DFT results

compound & symmetry & system & method & remark & calculated E$_{gap}$ [eV] & experiment \\
\hline
Zn2SSe & P3m1 & -1% biaxial strain in the (0001) plane & DFT-HSE06 & - & 2.54 & - \\
CsCl-type ZrCu & - & +1% (111) biaxial strain & LDA+SOC & - & 0.00 & - \\
CdHgAsI & P3m1 & - & PBE+D3(BJ) & - & 0.00 & - \\
ordered SrZr$_{0.5}$Ti$_{0.5}$O$_3$ & I4/m, #87 & - & DFT-PBE & - & 2.73 & - \\
K$_3$Cl$_2$Br & I4/mmm, #139 & - & PBE+D3(BJ) & - & 4.74 & - \\
Hf$_2$LaKO$_6$ & P4/mmm, #123 & at 1.5 GPa & PBEsol+D3(BJ)-ATM & - & 3.48 & - \\
Zr$_2$HfCN$_2$ & Immm, #71 & - & DFT-PBEsol & - & 0.00 & - \\
TiSnPb$_2$O$_6$ & I4/m, #87 & +2% (100) biaxial strain & DFT (LDA) & - & 1.87 & - \\
FeIrCdPb & P4mm & - & DFT-PBEsol & - & 0.00 & - \\
ZnTe & - & +1% equibiaxial strain in (001), other strain components zero & PW91 & - & 0.92 & unstrained ZnTe (cubic, F-43m): band gap = 2.25 eV (300 K) \\
ordered In$_{0.25}$Ga$_{0.75}$Se$_{0.625}$S$_{0.375}$ & P3m1, #156 & +0.8% uniaxial strain parallel to [11-20] & PBE+D3(BJ) & - & 0.70 & - \\
B20 CoGe & P213 & - & DFT-HSE06 & - & 0.00 & band gap = 0 eV (metallic, no gap) \\
wurtzite GaSb & - & - & DFT (LDA) & - & 0.00 & GaSb (P63mc): band gap = 0.84 eV (nanostructure, monochromated valence EELS onset) \\
ordered PbGe$_{1.5}$Si$_{1.5}$ & Cm, #8 & - & DFT-r2SCAN & - & 0.00 & - \\
Ru$_8$La$_3$B$_6$ & Fmmm, #69 & - & DFT-PBE & - & 0.00 & band gap = 0 eV (a metal, no gap) \\
Nb2O5 & P2/m & - & DFT-PBE & - & 1.54 & band gap = 3.1 eV (monoclinic, powder, diffuse reflectance spectroscopy) \\
ScLiSe$_2$ & Pna2$_1$, #33 & at the lattice parameters of LiInSe$_2$ & WC & - & 2.55 & - \\
SnC & P6$_3$/mmc, #194 & - & r2SCAN+D3(BJ) & doubtful: so small a gap may close between the k-points & 0.03 & - \\
CdPbSe$_2$ & P3m1, #156 & - & MS2 & - & 0.92 & - \\
SnCoLa$_2$O$_6$ & Fm-3m, #225 & at 2.5 GPa & DFT-HSE06 & - & 0.00 & - \\
Al$_2$Nb$_3$Mo$_3$C$_4$ & P-3m1, #164 & -1% uniaxial strain parallel to [11-20] & DFT-PBE & - & 0.00 & - \\
MoW$_2$TaSe$_8$ & P3m1, #156 & - & DFT (LDA) & - & 0.00 & - \\
InBa$_2$SbSe$_5$ & Cmc2$_1$, #36 & +1.5% uniaxial strain parallel to [001] & PBE0@PBE & - & 2.07 & unstrained InBa2SbSe5 (Cmc21): optical gap = 1.92 eV (at an unstated temperature) \\
RuO4 & C2/c & +1.5% biaxial strain in the (100) plane & DFT-r2SCAN & - & 2.60 & - \\
Bi$_3$AgNa$_2$S$_6$ & C2/m, #12 & -0.5% (001) biaxial strain & DFT-HSE06 & doubtful: the step to a band edge, which was taken from another method's bands, may not hold here & 1.56 & - \\
NbTa$_2$PO$_{10}$ & Amm2, #38 & at the lattice parameters of Ta$_2$NbVO$_{10}$ & PBE0 & - & 5.17 & - \\
ordered Cd$_{0.75}$Hg$_{0.25}$Te & Cm, #8 & -1% (010) biaxial strain & DFT-PBEsol & - & 0.23 & Cd0.75Hg0.25Te (alloy, F-43m): optical gap = 1.03 eV (film, electrodeposited, annealed at 300 C, optical absorption) \\
Cr$_3$TiS$_6$ & R3, #146 & - & DFT-r2SCAN & - & 0.00 & - \\
BiSb$_3$Se$_4$Te$_2$ & - & sheet & HSE06@PBE & - & 1.28 & - \\
Ga$_2$PI & P3m1, #156 & - & MS2 & - & 0.00 & - \\
NbTiCN & Cm, #8 & +0.75% (001) biaxial strain & DFT-PBE & - & 0.00 & - \\
HgSrBaAs$_2$ & P3m1, #156 & - & HSE06+D3(BJ) & - & 0.00 & - \\